Formula; Space group; System; Method; Result; measured
tetragonal BaS3; P-421m, No. 113; -; DFT-r2SCAN; V/N 25.2 Å3/atom; BaS3 (P21212): volume = 24.16 Å³/atom (diffraction)
monoclinic La2Hf4O11; Cm, No. 8; -; DFT-r2SCAN; "density 8.94 g/cm^3; atomisation energy per atom 7.60 eV per atom"; -
monoclinic Rb2SiSeS2; C2/m, No. 12; -; r2SCAN+rVV10; formation energy -1.25 eV per atom; -
tetragonal CsBrO4; I41/amd, No. 141; -; DFT-r2SCAN; formation energy -0.44 eV per atom; -
hexagonal HfCo2Be3; P6/mmm, No. 191; -; DFT-PBE; V/N 11.1 Å3/atom; -
monoclinic Rb3K5Be8O12; Pm, No. 6; compare: mixture; LDA against the same mixture; ΔE_LDA vs. competing-phase mixture 14 meV atom⁻¹; -
rhombohedral Ni12Si7; R-3m, No. 166; -; DFT-PBE; V/N 12.4 Å3/atom; -
NaLiEu2F6; R-3; -; r2SCAN+rVV10; "largest atomic magnetic moment 6.74 Bohr magnetons; μ0M 1.29 T; energy advantage of parallel spin alignment over the best alternative arrangement 2 meV per magnetic atom"; -